Simulation summary

formula & space group & system & functional & remark & result & measured \\
\hline
Ge3Si3N8 & R-3m & - & rev-vdW-DF2 & - & average volume per atom 9.2 Å^3/atom & - \\
ordered Cd$_{0.5}$Zn$_{0.5}$WO$_4$ & P2 & (001)-plane biaxial strain: -1% & PBEsol & doubtful & electron band mass 2.20 m₀ & - \\
GeSi$_6$Sn$_5$ & P3m1 & (0001)-plane biaxial strain: -2% & PBEsol & - & average volume per atom 25.9 Å^3/atom & - \\
Ti2Fe4SnC & P4/mmm & - & WC & doubtful: it includes the strain energy of another functional's geometry & formation enthalpy 0.16 eV/atom & - \\
ordered AlAs$_{0.5}$Sb$_{0.5}$ & R3m & +1.5% equibiaxial strain in (0001), other strain components zero & PBE & - & calculated energy band gap 0.26 eV & - \\
Be$_2$C & Fm$\bar{3}$m & -0.75% [111] uniaxial strain & GW (G0W0 from PBEsol) & - & calculated lowest direct bandgap 5.239 eV & - \\
ordered Si$_{0.625}$Ge$_{0.375}$ & P$\bar{4}$3m & -0.75% [110] uniaxial strain & Tersoff (force field) & - & strain energy per atom 0.530 meV/atom; uniaxial stress (tension positive) -1.081 GPa & - \\
GeO$_8$Si$_2$Zr & C2/m & - & SevenNet-0 (machine-learned potential) & - & K$_0$ 229 GPa & - \\
Sn2PtS4Se2 & - & sheet, +0.8% biaxial strain in its plane & PBEsol & - & strain energy per atom 1.416 meV/atom; average in-plane stress (tensile positive) 0.708 N/m & - \\
Na3YCl6 & Fm-3m & - & r2SCAN & - & ρ$_{calc}$ 2.132 g/cc; mean nearest-neighbor separation 2.827 angstrom; cell length a 10.49 angstrom; min. NN distance for Y 2.602 angstrom & - \\
O$_{12}$S$_3$Sn$_2$ & R$\bar{3}$ & (0001)-plane biaxial strain: -2% & rev-vdW-DF2 & doubtful & electron band mass 2.89 m₀ & - \\
Mn$_3$SiW$_2$ & P6$_3$/mmc & ISPIN = 1 & PBEsol & - & average volume per atom 12.2 Å^3/atom & - \\
cubic CrF$_3$K & - & at 4 GPa & PBEsol & - & average volume per atom 13.4 Å^3/atom & CrF3K (I4/mcm) at ambient pressure: volume = 14.69 Å³/atom (diffraction) \\
Ta4Co7Ni & C2/m & - & EAM (force field) & - & K$_0$ 190 GPa & - \\
ordered SrHf$_{0.5}$Ti$_{0.5}$O$_3$ & C2/m & - & LAK & doubtful: it includes the strain energy of another functional's geometry & formation enthalpy -3.64 eV/atom & - \\
NaCl-type BrRb & - & - & LDA & - & calculated lowest direct bandgap 3.789 eV & band gap = 7.2 eV (rock salt, mostly low-temperature values) \\